Computed values

Crystal, Space group, Theory, Calculated least direct gap [eV], measured
SrS₄O₁₃, C2/c, HSE06, 6.96, -
cubic RbBH₄, F4̄3m, HSE06, 7.45, -
MoO₃, Cc, HSE06, 3.78, "MoO3 (orthorhombic alpha-MoO3, Pnma): smallest direct gap = 3.2 eV (nanostructure, diffuse reflectance spectroscopy)"
Si₂(CN₂)N₂, Aea2, HSE06, 5.83, -
BaBeGeO₄, I4̄, r2SCAN, 4.81, -
Rb₂PbGeCl₆, Pc, HSE06, 3.28, -
NaMgCoH₆, F4̄3m, HSE06, 4.66, -
Tl3PO4, P63, r2SCAN+rVV10, 3.07, -